With r²SCAN, we obtain for orthorhombic Y4BiTe3 in Pmmm, no. 47 a volume of 30 Å³ per atom.
Calculations on tetragonal LaY4In5 in P4/mmm, no. 123 with r²SCAN yield a volume of 27 Å³ per atom.
Calculations on tetragonal Fe5Pt4Ni in P4/mmm, no. 123 (uniaxial [001] strain of -1.5%) with HSE06 yield a volume of 14 Å³ per atom.
Calculations on monoclinic RbRuS2 in C2/c, no. 15 (at 1.5 GPa) with r²SCAN yield a volume of 25 Å³ per atom.
With PBEsol, we obtain for rhombohedral Bi2RuAlO6 in R-3, no. 148 (+0.5% equibiaxial strain in (0001)) a volume of 12 Å³ per atom.
Calculations on monoclinic Cu8Ag3 in C2/m, no. 12 with SevenNet-0 (machine-learned potential) yield a volume of 14 Å³ per atom.
Calculations on rhombohedral LuAlB2O6 in R-3, no. 148 with HSE06 yield a volume of 10 Å³ per atom.
Experimentally, TaC (Fm-3m) has a volume of 11.04 Å³/atom (diffraction). Calculations on hexagonal TaC in P-62m, no. 189 with rev-vdW-DF2 yield a volume of 12 Å³ per atom.
Calculations on tetragonal Sr2Pd3Sb4 in P-4m2, no. 115 with r²SCAN yield a volume of 26 Å³ per atom.
With PBEsol, we obtain for orthorhombic Y8C2BiAs3 in Amm2, no. 38 a volume of 23 Å³ per atom.
With HSE06, we obtain for rhombohedral PbBi2ZrO6 in R3, no. 146 a volume of 16 Å³ per atom.
With LAK, we obtain for hexagonal Ti4AlSnC2 in P-6m2, no. 187 a volume of 15 Å³ per atom.